Crystal	Space group	System	Functional	Remark	Result	experiment
monoclinic CdS4Zn	P21/c	-	DFT-r2SCAN	doubtful	electron effective mass m* 0.52 m_0	-
monoclinic C6H6BFO2	P21/c	-	DFT-r2SCAN	-	calculated min. direct gap 4.201 eV	-
rhombohedral Pb2SSe	R3m	-	DFT-HSE06	-	calculated band gap 1.42 eV	PbS0.5Se0.5 (alloy, Fm-3m): band gap = 0.33 eV (300 K)
trigonal Ir7Ni2	P-31m	-	DFT-r2SCAN	-	mean atomic volume 13.5 A^3/atom	-
tetragonal FeInNZn2	P4/mmm	-	rMGGAC	not the ground state	DOS within ~0.2 eV of E_F 0.587 states/eV per atom; spin polarisation in the vicinity of the Fermi level -20.74 %; maximum atom-resolved spin moment 2.679 μB	-
rhombohedral C5Si2Ti2W	R3m	at 10 GPa	DFT-HSE06	-	DOS within ~0.2 eV of E_F 0.188 states/eV per atom	-
tetragonal CsMg2NaP2	P4mm	-	DFT-r2SCAN	-	ΔE_f -0.74 eV/atom	-
tetragonal GaIr3La2Si4	P-4m2	at 1.5 GPa	DFT-HSE06	-	DOS within ~0.2 eV of E_F 0.399 states/eV per atom	-
tetragonal Al4GaN2P3	I-4m2	-	DFT-r2SCAN	-	mean atomic volume 15.7 A^3/atom	-
trigonal Mn5S6	P-31c	-	PBEsol+DMFT	not the ground state	highest long-lived on-site d-electron moment in the paramagnetic (PM) phase 4.305 μB; largest instantaneous d-shell moment m_inst 4.378 μB	-
tetragonal BaMg2Si2Sr	P4mm	uniaxial strain ∥ [100]: -2.4%	DFT-r2SCAN	-	DOS within ~0.2 eV of E_F 0.067 states/eV per atom; strain energy per atom 4.049 meV per atom; longitudinal stress in uniaxial tension (+) or compression (−) -1.998 GPa	-
cubic Cl6CrCs2Pb	Fm-3m	alternating spin-up and spin-down (001) planes	DFT-PBEsol	-	DOS within ~0.4 eV of E_F 0.209 states/eV per atom; maximum atom-resolved spin moment 3.510 μB; energy difference ΔE relative to the ferromagnetically initialised solution 17.28 meV per Cr atom	-
tetragonal Mo5Nb4Ti	P4/mmm	-	DFT-HSE06	-	calculated band gap 0.00 eV	-
Mo2Ni3Au3	Pmmn	-	DFT-r2SCAN	-	DOS within ~0.4 eV of E_F 1.057 states/eV per atom	-
monoclinic Co7Ga3	C2/m	-	MACE-MPA-0 (machine-learned potential)	-	ΔE_f -0.12 eV/atom	-
hexagonal IrSnZr	P-62m	-	DFT-r2SCAN	-	unit cell dimension a 7.313 Å; unit cell dimension c 3.746 Å; density ρ 11.55 g/cm^3; mean nearest-neighbour distance 2.768 Å	a = 7.32, c = 3.661 Å (diffraction)